Computed values

Within r2SCAN, ordered HfTe₀.₅Se₀.₅ in #187 is found to have a magnetic moment of 0.00 μB/atom.

Co₄Ni₅ in #139 was studied in r2SCAN, where its formation energy equals 0.00 eV/atom.

Ti₆N₅ in #12 was studied in r2SCAN, where its shear modulus equals 161 GPa and its Young's modulus equals 397 GPa.

Within r2SCAN, Cu3(PO4)2 in P21/c (remark: the magnetic order is undecided) is found to have a largest atomic moment of 0.70 μB, a magnetisation of 0.00 T and a lead of parallel spins over the best other order of -8 meV per magnetic atom. As measured, Cu3(PO4)2 (P-1) has an ordered moment of 0.68 μB (for Cu).

Within r2SCAN, ZrSi₆ in #141 is found to have a formation energy of 0.04 eV/atom.

Within r2SCAN, Cu₃SiO₃ in #1 is found to have a formation energy of -1.43 eV/atom.

Within r2SCAN, CoTi2WN5 in Cmme is found to have a volume of 12.9 Å³/atom.

Within r2SCAN, KNaNpO₃ in #12 is found to have a calculated band gap of 1.22 eV.

Ba₂SnSiAs₄ in #121 was studied in r2SCAN+rVV10, where its magnetic moment equals 0.00 μB/atom.

Sr₂Ta₄H₁₃ in #216 was studied in r2SCAN, where its calculated band gap equals 0.00 eV.

Ca2TiF6 in Immm was studied in r2SCAN+U (remark: the magnetic order is undecided), where its magnetic moment equals 0.22 μB/atom.

rutile magnesium fluoride in #136 was studied in SCAN, where its density equals 3.24 g/cm³. In the lab, it shows a density of 3.15 g/cm³ (sellaite, 298 K).